DFT results

Within r²SCAN, a neutral vacant Ir site in UIrGa5 (P4/mmm) (28-atom cell) is found to have a spin polarisation near the Fermi level of 15.10 % and a largest spin moment on one atom of 2.199 μB.

Within WC, Hf incorporated on the La sublattice in LaRu2AlO6 (Pmn21) (1 in 4) is found to have a density of states within about 0.4 eV of the Fermi level of 0.580 states/eV per atom.

Within SevenNet-0 (machine-learned potential), TiCo7Ni (Imm2) is found to have a transverse speed of sound in a polycrystal of 2.734 km/s and an elastic Debye temperature of 407.6 K.

A (010) slab of LiNd2O3H (Immm) (3.6 Å film) was studied in r²SCAN, where its surface energy equals 0.95 J/m2.

Mg substituting for Si in stishovite (SiO2) (P42/mnm) (1 in 16) was studied in r2SCAN-L, where its calculated widest gap near the Fermi level equals 5.824 eV and its calculated gap between filled and empty levels equals 0.000 eV. Measurements on undoped SiO2 (P42/mnm) find an optical gap of 8.75 eV (single crystal, 290 K, optical absorption threshold).

Within GGA-PBEsol, InGaAl3P5 (R3m) (remark: without LO-TO splitting) is found to have a highest zone-center phonon frequency of 459 cm-1.

A slab cut parallel to the (100) plane of Pd5Ni7 (about 12 Å thick ({10-12} on the underlying hexagonal axes), with Ge for the outermost Pd) was studied in GGA-PBEsol, where its work function equals 4.86 eV.

Within r2SCAN-L, Cr3Si-type V3Ni is found to have a density of states within about 0.4 eV of the Fermi level of 1.341 states/eV per atom.

Within r2SCAN+SOC, the (10-10) surface of Mg2RhSi (P63/mmc) (3.6 Å film) is found to have a work function of 2.83 eV.

Within r²SCAN, 4H-silicon carbide is found to have a lattice constant a of 3.077 Å, a lattice constant c of 10.07 Å, a density of 3.225 g/cm³, a mean distance to the nearest neighbour of 1.884 Å and a shortest distance between two atoms other than H of 1.883 Å. Measurements on SiC (P63mc) find a = 3.08 Å (4H, may contain about 1 at% Al, X-ray diffraction) and a density of 3.21 g/cm³ (4-layer polytype, ceramic, sintered, mixed 4H/6H, powder with 0.6 wt% O).

Within r²SCAN, neutral Mg on the Ag site in SrMgAgZn (R3m) (32-atom cell, from the pure elements) is found to have a formation energy of 0.66 eV.

Within HISS, a (110) slab of ordered Hg0.5Zn0.5S0.5Se0.5 (P2221) (12.2 Å film) is found to have a calculated band gap of 2.28 eV.